compound  space group  case  experiment  method  result
Cs4Se9Sn3Sr  #146  -  -  DFT-HSE06  calculated least direct gap 2.63 eV
MoO6Sr2Ta  #225  -  -  r2SCAN+U  density 6.85 g/cm³
H6NaPd3  #65  -  -  DFT-r2SCAN  density 6.56 g/cm³; energy above competing phases 52 meV/atom; cohesive energy 2.87 eV/atom; states at Fermi level 0.15 per eV per atom
NaO2V  #166  -  -  r2SCAN+rVV10  volume 10.2 Å³ per atom
CsF6Fe  #148  -  -  DFT-r2SCAN  net magnetic moment 0.00 μB per atom
BiO8Sb3  #5  -  -  an optimally tuned hybrid (PBE-based)  tuned share of exact exchange at short range 23.9 %; spread of the Wannier function that it's tuned on 0.93 Å²
As3Be3LiNa2  #156  -  -  DFT-HSE06  calculated band gap 1.76 eV
FeMnNiPt2  #8  -  -  DFT-r2SCAN  net magnetic moment 1.68 μB per atom
CeLa2O5  #15  -  -  DFT-r2SCAN  volume 16.6 Å³ per atom
Mn2O3  C2/c  -  Mn2O3 (Pbca): ordered moment = 4.2 μB (for Mn, 2 K, neutron powder diffraction)  r2SCAN+U  largest atomic moment 3.29 μB; magnetisation 0.00 T; lead of parallel spins over the best other order -15 meV per magnetic atom
As2ClCo4K2  #65  -  -  r2SCAN+rVV10  volume 18.8 Å³ per atom
Rb2Cu2Hf5Te10  C2/m  no spin  -  DFT-r2SCAN  volume 35.2 Å³ per atom
NaGa2Bi2  P63/mmc  -  -  DFT-r2SCAN  formation energy -0.13 eV per atom
LuHfFe4  F-43m  transition: Curie  -  PBE linear response, mean field  mean-field Curie temperature by linear response 1156 K
pyrite-type palladium diantimonide  -  -  volume = 22.51 Å³/atom (diffraction)  r2SCAN+rVV10  volume 22.8 Å³ per atom
rubidium tetrafluoroaurate  #140  -  density = 5.25 g/cm³ (KBrF4 type, powder, X-ray density)  DFT-r2SCAN  density 5.23 g/cm³; energy above competing phases -100 meV/atom; cohesive energy 3.24 eV/atom
K2SrBe2F8  R-3m  -  -  DFT-r2SCAN  calculated least direct gap 8.44 eV
LiSbO3  R3c  -  -  DFT-HSE06  calculated least direct gap 3.98 eV; density 5.77 g/cm³
ErHgNi4  #216  -  -  DFT-PBE  formation energy -0.35 eV per atom
AgLaLiMg  #216  -  -  DFT-r2SCAN  net magnetic moment 0.19 μB per atom
In6Pd3Rh2  #123  -  -  DFT-PBE  calculated band gap 0.00 eV
EuLuSb  #139  -  -  DFT-r2SCAN  volume 30.2 Å³ per atom
silicon-II  -  -  -  DFT-PBE  net magnetic moment 0.00 μB per atom
lanthanum oxide  #167  -  -  r2SCANh  net magnetic moment 0.00 μB per atom